We ran r²SCAN on the (0001) surface of Tc3Pd [P63/mmc] and found that its work function Φ is 5.08 eV.

When Al15WC8 [P3m1] is calculated with r²SCAN, the formation energy from the elements is 0.06 eV/atom.

In experiments on Co (P63/mmc), the band gap is 0 eV (a metal, no gap). When α-Co [P6_3/mmc] is calculated with r²SCAN, the calculated VBM–CBM gap is 0.00 eV.

When the (100) face of BiRhSb [P2_1/c] is calculated with the study of adsorption in BEEF-vdW (on RPBE's structures), the Bayesian error estimate σ for the adsorption energy of hydrogen (BEEF-vdW) is 0.09 eV, the standard deviation σ_BEEF of the binding energy of adsorbed OOH is 0.26 eV and the BEEF-vdW ensemble spread of the difference between the H* and OOH* binding energies is 0.24 eV.

When the (22-1) surface of Ag3Sn2Te4 [C2/c] is calculated with r2SCAN+rVV10, the specific surface energy is 0.40 J/m^2.

We ran r²SCAN on the (001) face of KSbP2S6 [P2_1] and found that its specific surface energy is 0.18 J/m^2.

When Cd2SnSiAs4 [I-4] is calculated with HSEsol, the formation energy from the elements is -0.18 eV/atom.

When the (001) face of Zr4GeTe5 [C2/m] is calculated with r2SCAN+rVV10, the specific surface energy is 0.51 J/m^2.